According to EAM (force field), PtAu in P-6m2 (remark: doubtful: it relaxed to a cell whose proportions differ from the given one's by over 8%) has a volume of 17.1 Å³/atom.
At the PET-MAD-S 1.6 (machine-learned potential) level, ordered Ta0.5Nb0.5C in P-6m2 shows a volume of 11.7 Å³/atom.
According to SevenNet-0 (machine-learned potential), SnGe in F-43m has a volume of 30.0 Å³/atom.
According to PET-OMat-S (machine-learned potential), scheelite-type YVO4 in I41/a has a volume of 12.2 Å³/atom. Experimentally, YVO4 (I41/amd) has a volume of 13.28 Å³/atom (diffraction).
According to EAM (force field), Mo3Al in Immm has a volume of 16.1 Å³/atom.
According to PBEsol, Ta2Mo2AsP3 in Cm has a volume of 15.2 Å³/atom.
At the PET-OMAD-S (machine-learned potential) level, In2GaAlAs4 in Cm shows a volume of 25.4 Å³/atom.
At the PBE level, BaGe3 in R-3m shows a volume of 25.6 Å³/atom.